Simulation summary

| formula | symmetry | method | remark | ΔEf [eV per atom] | experiment |
|---|---|---|---|---|---|
| ordered PbS₀.₆₂₅Se₀.₃₇₅ | Cm, #8 | DFT (r2SCAN) | - | -0.68 | - |
| aluminum sulfide (Al₅S₆) | C2/m, #12 | DFT (PBEsol) | - | -0.85 | - |
| LiFeHfTiO6 | R3 | WC | doubtful: it includes the strain energy of another functional's geometry | -2.56 | - |
| Ti5MoN6 | I4/mmm | MACE-MPA-0 (machine-learned potential) | - | -0.81 | - |
| Zr6Mo3W | Amm2 | DFT (r2SCAN) | - | 0.10 | - |
| BaI₂O₆ | C2/c, #15 | vdW-DF-cx | doubtful: it includes the strain energy of another functional's geometry | -1.01 | formation enthalpy = -1027 kJ/mol, or -1.183 eV/atom (compiled standard thermochemical table) |
| lanthanum gold germanide (LaAuGe) | P-6m2, #187 | DFT (PBEsol) | - | -0.87 | - |
| Ba2SiSe2S3 | Cm | DFT (PBEsol) | - | -1.33 | - |
| Al5P2AsSb2 | R3m | hybrid DFT (HSE06) | - | -0.46 | - |
| Sb3As5Se12 | Pm | rev-vdW-DF2 | - | -0.15 | - |
| calcium indium nitride (Ca₃InN₃) | Cmcm, #63 | DFT (r2SCAN) | - | -0.76 | - |
| tantalum molybdenum silicide (TaMoSi) | Ima2, #46 | PET-OMat-S (machine-learned potential) | - | -0.45 | - |
| MgHgZn₆SeSTe₆ | Cm, #8 | DFT (r2SCAN) | - | -0.65 | - |
| cadmium lead tantalum oxide (CdPbTa₂O₇) | Imma, #74 | MACE-MPA-0+D3(BJ) (machine-learned potential) | - | -2.47 | - |
| Co4PdNi | P3m1 | DFT (PBEsol) | - | 0.06 | - |
| CaTaIr intermetallic | P4/nmm, #129 | optPBE-vdW | doubtful: it includes the strain energy of another functional's geometry | -0.48 | - |
| Ru2IrSi3 | P4/mmm | r2SCAN+SOC | - | -0.49 | - |
| YSc₂H₃I₆ | Cm, #8 | HSE06+D3(BJ) | - | -1.51 | - |
| Ca2ZrSnP2N2 | P2/m | DFT (PBEsol) | - | -0.66 | - |
| Ti3NbNiCu3 | Pmm2 | DFT (PBEsol) | - | -0.15 | - |
| ordered Hf₃.₅Ti₀.₅Mo₃ | Pm, #6 | PET-MAD-S 1.6 (machine-learned potential) | - | 0.03 | - |
| RhPt₂Sn₄ intermetallic | R-3m, #166 | mBEEF | doubtful: it includes the strain energy of another functional's geometry | -0.59 | - |
| Cu₃VSTe₃ | R3m, #160 | SCAN | - | -0.39 | - |
| Ag₂ZnSiSe₂Te₂ | Fmm2, #42 | BEEF-vdW | - | -0.23 | - |